TiTaVO6 (I41md), temperature: 300 / Boltzmann equation in r²SCAN+U (remark: without scattering by spins) / average lattice thermal conductivity at room temperature (r2SCAN+U): 3.72 W m⁻¹ K⁻¹
delafossite CuInO2, temperature: 300 / Boltzmann equation in r²SCAN+U / average lattice thermal conductivity at room temperature (r2SCAN+U): 30.3 W m⁻¹ K⁻¹ / r2SCAN+U BTE phonon thermal conductivity κph in the direction of poorest heat conduction at room temperature: 26.44 W m⁻¹ K⁻¹ / κL,max/κL,min at room temperature from the r²SCAN+U phonon BTE: 1.44 / average phonon linewidth-to-frequency ratio at room temperature from the Boltzmann transport equation with r2SCAN+U: 1.12 % / κC/(κP + κC) at room temperature (r2SCAN+U phonon BTE): 0.36 %
VO (P63/mmc), temperature: 300 / Boltzmann equation in r²SCAN+U (remark: without scattering by spins) / average lattice thermal conductivity at room temperature (r2SCAN+U): 57.0 W m⁻¹ K⁻¹ / r2SCAN+U BTE phonon thermal conductivity κph in the direction of poorest heat conduction at room temperature: 55.70 W m⁻¹ K⁻¹ / κL,max/κL,min at room temperature from the r²SCAN+U phonon BTE: 1.09
RhWO4 (Cmmm), temperature: 300 / Boltzmann equation in r²SCAN+U (remark: without scattering by spins) / average lattice thermal conductivity at room temperature (r2SCAN+U): 41.8 W m⁻¹ K⁻¹ / r2SCAN+U BTE phonon thermal conductivity κph in the direction of poorest heat conduction at room temperature: 22.47 W m⁻¹ K⁻¹ / κL,max/κL,min at room temperature from the r²SCAN+U phonon BTE: 3.32
CuTa2O6 (Pbcn, no. 60), temperature: 300 / Boltzmann equation in r²SCAN+U (remark: without scattering by spins) / average lattice thermal conductivity at room temperature (r2SCAN+U): 4.94 W m⁻¹ K⁻¹ / r2SCAN+U BTE phonon thermal conductivity κph in the direction of poorest heat conduction at room temperature: 3.47 W m⁻¹ K⁻¹ / κL,max/κL,min at room temperature from the r²SCAN+U phonon BTE: 1.66
CuPd2O3 (Cccm, no. 66), temperature: 300 / Boltzmann equation in r²SCAN+U (remark: without scattering by spins) / average lattice thermal conductivity at room temperature (r2SCAN+U): 54.7 W m⁻¹ K⁻¹ / r2SCAN+U BTE phonon thermal conductivity κph in the direction of poorest heat conduction at room temperature: 46.92 W m⁻¹ K⁻¹ / κL,max/κL,min at room temperature from the r²SCAN+U phonon BTE: 1.27
NiSi(BO3)2 (R-3, no. 148), temperature: 300 / Boltzmann equation in r²SCAN+U (remark: without scattering by spins) / average lattice thermal conductivity at room temperature (r2SCAN+U): 23.4 W m⁻¹ K⁻¹ / r2SCAN+U BTE phonon thermal conductivity κph in the direction of poorest heat conduction at room temperature: 18.73 W m⁻¹ K⁻¹ / κL,max/κL,min at room temperature from the r²SCAN+U phonon BTE: 1.37
FeSbO4 (I4_1md, no. 109), temperature: 300 / Boltzmann equation in r²SCAN+U (remark: without scattering by spins) / average lattice thermal conductivity at room temperature (r2SCAN+U): 22.3 W m⁻¹ K⁻¹ / r2SCAN+U BTE phonon thermal conductivity κph in the direction of poorest heat conduction at room temperature: 21.42 W m⁻¹ K⁻¹ / κL,max/κL,min at room temperature from the r²SCAN+U phonon BTE: 1.13
Pb2MoO4 (P2_1/c, no. 14), temperature: 300 / Boltzmann equation in r²SCAN+U (remark: without scattering by spins) / average lattice thermal conductivity at room temperature (r2SCAN+U): 2.46 W m⁻¹ K⁻¹ / r2SCAN+U BTE phonon thermal conductivity κph in the direction of poorest heat conduction at room temperature: 2.03 W m⁻¹ K⁻¹ / κL,max/κL,min at room temperature from the r²SCAN+U phonon BTE: 1.62
Sr2W2O7 (C2/c, no. 15), temperature: 300 / Boltzmann equation in r²SCAN+U (remark: without scattering by spins) / average lattice thermal conductivity at room temperature (r2SCAN+U): 1.81 W m⁻¹ K⁻¹ / r2SCAN+U BTE phonon thermal conductivity κph in the direction of poorest heat conduction at room temperature: 1.51 W m⁻¹ K⁻¹ / κL,max/κL,min at room temperature from the r²SCAN+U phonon BTE: 1.36
LuVWO6 (Pna21), temperature: 300 / Boltzmann equation in r²SCAN+U (remark: without scattering by spins) / average lattice thermal conductivity at room temperature (r2SCAN+U): 6.52 W m⁻¹ K⁻¹ / r2SCAN+U BTE phonon thermal conductivity κph in the direction of poorest heat conduction at room temperature: 5.26 W m⁻¹ K⁻¹ / κL,max/κL,min at room temperature from the r²SCAN+U phonon BTE: 1.45
Cs3Cu5O4 (C2/m), temperature: 300 / Boltzmann equation in r²SCAN+U / average lattice thermal conductivity at room temperature (r2SCAN+U): 0.37 W m⁻¹ K⁻¹ / r2SCAN+U BTE phonon thermal conductivity κph in the direction of poorest heat conduction at room temperature: 0.25 W m⁻¹ K⁻¹ / κL,max/κL,min at room temperature from the r²SCAN+U phonon BTE: 2.04 / average phonon linewidth-to-frequency ratio at room temperature from the Boltzmann transport equation with r2SCAN+U: 6.19 % / κC/(κP + κC) at room temperature (r2SCAN+U phonon BTE): 42.38 %
ZnNiO3 (R-3), temperature: 300 / Boltzmann equation in r²SCAN+U / average lattice thermal conductivity at room temperature (r2SCAN+U): 12.9 W m⁻¹ K⁻¹ / r2SCAN+U BTE phonon thermal conductivity κph in the direction of poorest heat conduction at room temperature: 9.38 W m⁻¹ K⁻¹ / κL,max/κL,min at room temperature from the r²SCAN+U phonon BTE: 1.56 / average phonon linewidth-to-frequency ratio at room temperature from the Boltzmann transport equation with r2SCAN+U: 1.20 % / κC/(κP + κC) at room temperature (r2SCAN+U phonon BTE): 2.00 %
YNi4In3O14 (R-3m), temperature: 300 / Boltzmann equation in r²SCAN+U / average lattice thermal conductivity at room temperature (r2SCAN+U): 4.82 W m⁻¹ K⁻¹ / r2SCAN+U BTE phonon thermal conductivity κph in the direction of poorest heat conduction at room temperature: 4.66 W m⁻¹ K⁻¹ / κL,max/κL,min at room temperature from the r²SCAN+U phonon BTE: 1.10 / r2SCAN+U average phonon linewidth-to-frequency ratio at room temperature: 2.2 % / κC/(κP + κC) at room temperature (r2SCAN+U phonon BTE): 13.36 %
MgVO2 (P4/mmm), temperature: 300 / Boltzmann equation in r²SCAN+U (remark: without scattering by spins) / average lattice thermal conductivity at room temperature (r2SCAN+U): 41.0 W m⁻¹ K⁻¹ / r2SCAN+U BTE phonon thermal conductivity κph in the direction of poorest heat conduction at room temperature: 35.75 W m⁻¹ K⁻¹ / κL,max/κL,min at room temperature from the r²SCAN+U phonon BTE: 1.22
NiO2 (Fd-3m, no. 227), temperature: 300 / Boltzmann equation in r²SCAN+U / average lattice thermal conductivity at room temperature (r2SCAN+U): 96.1 W m⁻¹ K⁻¹ / r2SCAN+U BTE phonon thermal conductivity κph in the direction of poorest heat conduction at room temperature: 96.11 W m⁻¹ K⁻¹ / κL,max/κL,min at room temperature from the r²SCAN+U phonon BTE: 1.00 / average phonon linewidth-to-frequency ratio at room temperature from the Boltzmann transport equation with r2SCAN+U: 0.16 % / κC/(κP + κC) at room temperature (r2SCAN+U phonon BTE): 0.61 %
Mg4VO5 (R-3m, no. 166), temperature: 300 / Boltzmann equation in r²SCAN+U (remark: without scattering by spins) / average lattice thermal conductivity at room temperature (r2SCAN+U): 23.8 W m⁻¹ K⁻¹
NiPd4O5 (Ama2, no. 40), temperature: 300 / Boltzmann equation in r²SCAN+U (remark: without scattering by spins) / average lattice thermal conductivity at room temperature (r2SCAN+U): 34.4 W m⁻¹ K⁻¹ / r2SCAN+U BTE phonon thermal conductivity κph in the direction of poorest heat conduction at room temperature: 28.09 W m⁻¹ K⁻¹ / κL,max/κL,min at room temperature from the r²SCAN+U phonon BTE: 1.47
NiO (Fm-3m), temperature: 300 / Boltzmann equation in r²SCAN+U (remark: without scattering by spins) / average lattice thermal conductivity at room temperature (r2SCAN+U): 41.9 W m⁻¹ K⁻¹ / r2SCAN+U BTE phonon thermal conductivity κph in the direction of poorest heat conduction at room temperature: 41.90 W m⁻¹ K⁻¹ / κL,max/κL,min at room temperature from the r²SCAN+U phonon BTE: 1.00; vs experiment: thermal conductivity 30 W/(m K) (300 K)
K2BaNi3O6 (P-1, no. 2), temperature: 300 / Boltzmann equation in r²SCAN+U (remark: without scattering by spins) / average lattice thermal conductivity at room temperature (r2SCAN+U): 2.93 W m⁻¹ K⁻¹ / r2SCAN+U BTE phonon thermal conductivity κph in the direction of poorest heat conduction at room temperature: 1.38 W m⁻¹ K⁻¹ / κL,max/κL,min at room temperature from the r²SCAN+U phonon BTE: 3.24
Cu2Pd3O5 (Cccm), temperature: 300 / Boltzmann equation in r²SCAN+U (remark: without scattering by spins) / average lattice thermal conductivity at room temperature (r2SCAN+U): 51.7 W m⁻¹ K⁻¹ / r2SCAN+U BTE phonon thermal conductivity κph in the direction of poorest heat conduction at room temperature: 40.83 W m⁻¹ K⁻¹ / κL,max/κL,min at room temperature from the r²SCAN+U phonon BTE: 1.43
MgNi(BO3)2 (R-3, no. 148), temperature: 300 / Boltzmann equation in r²SCAN+U / average lattice thermal conductivity at room temperature (r2SCAN+U): 25.4 W m⁻¹ K⁻¹ / r2SCAN+U BTE phonon thermal conductivity κph in the direction of poorest heat conduction at room temperature: 15.20 W m⁻¹ K⁻¹ / κL,max/κL,min at room temperature from the r²SCAN+U phonon BTE: 2.01 / average phonon linewidth-to-frequency ratio at room temperature from the Boltzmann transport equation with r2SCAN+U: 0.70 % / κC/(κP + κC) at room temperature (r2SCAN+U phonon BTE): 1.16 %
BeCoCr4O8 (F-43m, no. 216), temperature: 300 / Boltzmann equation in r²SCAN+U (remark: without scattering by spins) / average lattice thermal conductivity at room temperature (r2SCAN+U): 21.2 W m⁻¹ K⁻¹ / r2SCAN+U BTE phonon thermal conductivity κph in the direction of poorest heat conduction at room temperature: 21.21 W m⁻¹ K⁻¹ / κL,max/κL,min at room temperature from the r²SCAN+U phonon BTE: 1.00
CuPd3O4 (Pmna, no. 53), temperature: 300 / Boltzmann equation in r²SCAN+U (remark: without scattering by spins) / average lattice thermal conductivity at room temperature (r2SCAN+U): 56.1 W m⁻¹ K⁻¹ / r2SCAN+U BTE phonon thermal conductivity κph in the direction of poorest heat conduction at room temperature: 50.78 W m⁻¹ K⁻¹ / κL,max/κL,min at room temperature from the r²SCAN+U phonon BTE: 1.16
InMoO3 (R3c, no. 161), temperature: 300 / Boltzmann equation in r²SCAN+U (remark: without scattering by spins) / average lattice thermal conductivity at room temperature (r2SCAN+U): 19.2 W m⁻¹ K⁻¹ / r2SCAN+U BTE phonon thermal conductivity κph in the direction of poorest heat conduction at room temperature: 19.20 W m⁻¹ K⁻¹ / κL,max/κL,min at room temperature from the r²SCAN+U phonon BTE: 1.00
CrGeAsO6 (P4_2nm, no. 102), temperature: 300 / Boltzmann equation in r²SCAN+U (remark: without scattering by spins) / average lattice thermal conductivity at room temperature (r2SCAN+U): 35.9 W m⁻¹ K⁻¹ / r2SCAN+U BTE phonon thermal conductivity κph in the direction of poorest heat conduction at room temperature: 32.84 W m⁻¹ K⁻¹ / κL,max/κL,min at room temperature from the r²SCAN+U phonon BTE: 1.28
Pt2TiO6 (C2/m, no. 12), temperature: 300 / Boltzmann equation in r²SCAN+U / average lattice thermal conductivity at room temperature (r2SCAN+U): 31.5 W m⁻¹ K⁻¹ / r2SCAN+U BTE phonon thermal conductivity κph in the direction of poorest heat conduction at room temperature: 12.57 W m⁻¹ K⁻¹ / κL,max/κL,min at room temperature from the r²SCAN+U phonon BTE: 4.70 / average phonon linewidth-to-frequency ratio at room temperature from the Boltzmann transport equation with r2SCAN+U: 1.58 % / κC/(κP + κC) at room temperature (r2SCAN+U phonon BTE): 1.01 %
delafossite CuRhO2 (R-3m), temperature: 300 / Boltzmann equation in r²SCAN+U / average lattice thermal conductivity at room temperature (r2SCAN+U): 70.5 W m⁻¹ K⁻¹ / r2SCAN+U BTE phonon thermal conductivity κph in the direction of poorest heat conduction at room temperature: 64.94 W m⁻¹ K⁻¹ / κL,max/κL,min at room temperature from the r²SCAN+U phonon BTE: 1.13 / average phonon linewidth-to-frequency ratio at room temperature from the Boltzmann transport equation with r2SCAN+U: 0.64 % / κC/(κP + κC) at room temperature (r2SCAN+U phonon BTE): 0.10 %
Lu7BiMo4O24 (P2, no. 3), temperature: 300 / Boltzmann equation in r²SCAN+U / average lattice thermal conductivity at room temperature (r2SCAN+U): 2.21 W m⁻¹ K⁻¹ / r2SCAN+U BTE phonon thermal conductivity κph in the direction of poorest heat conduction at room temperature: 1.96 W m⁻¹ K⁻¹ / κL,max/κL,min at room temperature from the r²SCAN+U phonon BTE: 1.28 / r2SCAN+U average phonon linewidth-to-frequency ratio at room temperature: 3.0 % / κC/(κP + κC) at room temperature (r2SCAN+U phonon BTE): 26.17 %
MoBO4 (I4_1/amd, no. 141), temperature: 300 / Boltzmann equation in r²SCAN+U (remark: without scattering by spins) / average lattice thermal conductivity at room temperature (r2SCAN+U): 41.1 W m⁻¹ K⁻¹ / r2SCAN+U BTE phonon thermal conductivity κph in the direction of poorest heat conduction at room temperature: 33.19 W m⁻¹ K⁻¹ / κL,max/κL,min at room temperature from the r²SCAN+U phonon BTE: 1.72
CuPt2TiO7 (P-1), temperature: 300 / Boltzmann equation in r²SCAN+U (remark: without scattering by spins) / average lattice thermal conductivity at room temperature (r2SCAN+U): 10.8 W m⁻¹ K⁻¹ / r2SCAN+U BTE phonon thermal conductivity κph in the direction of poorest heat conduction at room temperature: 8.17 W m⁻¹ K⁻¹ / κL,max/κL,min at room temperature from the r²SCAN+U phonon BTE: 1.58
NiMnF6 (R-3), temperature: 300 / Boltzmann equation in r²SCAN+U (remark: without scattering by spins) / average lattice thermal conductivity at room temperature (r2SCAN+U): 9.70 W m⁻¹ K⁻¹ / r2SCAN+U BTE phonon thermal conductivity κph in the direction of poorest heat conduction at room temperature: 8.48 W m⁻¹ K⁻¹ / κL,max/κL,min at room temperature from the r²SCAN+U phonon BTE: 1.42